At the PBEsol level, ZrVP (Pnma) (-1% biaxial strain in the (100) plane) shows a V/N of 14.7 Å^3/atom. As measured, unstrained ZrVP (Pnma) has a volume of 15.39 Å³/atom (diffraction).
At the MEAM (force field) level, Fe3CoMn3 (Cm) (-0.5% biaxial strain in the (100) plane) shows a V/N of 11.8 Å^3/atom.
According to LDA, AuAlSe2 (P63/mmc) has a V/N of 21.9 Å^3/atom.
At the SevenNet-l3i5 (machine-learned potential) level, GaInN2 (R-3m) shows a V/N of 11.4 Å^3/atom.